Simulation summary

Calculations on a sheet of WSSe (space group P$\bar{3}$m1, trigonal) (1 monolayer) with PBE+D3(BJ) (remark: doubtful) yield a conduction band minimum below the vacuum level of 3.24 eV.
With LDA, we obtain for a (110)-oriented surface of zincblende indium phosphide (space group F$\bar{4}$3m, cubic) (film thickness 16.7 Å) a conduction band minimum below the vacuum level of 4.17 eV. In experiments on it, the electron affinity is 4.4 eV ((110) face, derived from the photoelectric threshold).
Calculations on a (010) film of InGaN$_2$ (thickness: approx. 12 Å, indexing: ordered cell) with PBEsol yield a conduction band minimum below the vacuum level of 4.63 eV.
Calculations on a (100)-oriented surface of scandium niobate (space group Pmn2$_1$, orthorhombic) (film thickness 10.2 Å) with PBEsol yield a conduction band minimum below the vacuum level of 4.42 eV.
With PBEsol, we obtain for a sheet of Pt3SSe5 (remark: doubtful) a conduction band minimum below the vacuum level of 4.45 eV.
With PBE+D3, we obtain for a (11$\bar{2}$0)-oriented surface of wurtzite indium antimonide (film thickness 9.4 Å) a conduction band minimum below the vacuum level of 3.71 eV. In the lab, InSb (zincblende, F-43m) shows an electron affinity of 4.59 eV (298 K).
Calculations on a (110)-oriented surface of cubic lithium sulfide (film thickness 8.1 Å) with rSCAN yield a conduction band minimum below the vacuum level of 1.68 eV.
Calculations on a sheet of PbSnS$_2$ (space group Amm2, orthorhombic) (1 monolayer) with LDA (remark: doubtful) yield a conduction band minimum below the vacuum level of 2.91 eV.
Calculations on a (11$\bar{2}$0)-oriented surface of ilmenite-type lithium tantalate (space group R$\bar{3}$, rhombohedral) (film thickness 5.3 Å) with HSE06@PBE yield a conduction band minimum below the vacuum level of 2.37 eV.
Calculations on a (110)-oriented surface of zircon-type hafnium silicate (film thickness 7.0 Å) with HSE06@PBE yield a conduction band minimum below the vacuum level of 3.05 eV.
With revPBE, we obtain for a (100)-oriented surface of tetragonal germanium dioxide (film thickness 11.2 Å) a conduction band minimum below the vacuum level of 6.30 eV.
With r2SCAN, we obtain for the (010) surface of NiNbO4 (space group P2/c) (10.9 Å film) a conduction band minimum below the vacuum level of 7.91 eV.